AlSb (space group P63/mmc) was studied in PBE, where its density of states within about 0.2 eV of the Fermi level equals 0.388 states/eV per atom, its mean Fermi velocity equals 8.374 10⁵ m/s and its energy relative to the wurtzite structure equals 200.3 meV/atom.
Experimentally, WO3 (P21/c) has a volume of 13.22 Å³/atom (diffraction). Within PBE, ReO3-type WO3 is found to have a volume of 13.9 Å³ per atom.
CsGe3P3 (space group Pmc21) was studied in HSE06@PBE, where its calculated smallest direct gap equals 1.923 eV.
TiPdSi2 (space group No. 26) was studied in PBEsol, where its lattice constant a equals 3.728 Å, its lattice constant b equals 4.758 Å, its lattice constant c equals 6.525 Å, its density equals 6.039 g/cm³, its mean distance to the nearest neighbour equals 2.442 Å and its shortest distance from Si to its first shell of neighbours equals 2.435 Å.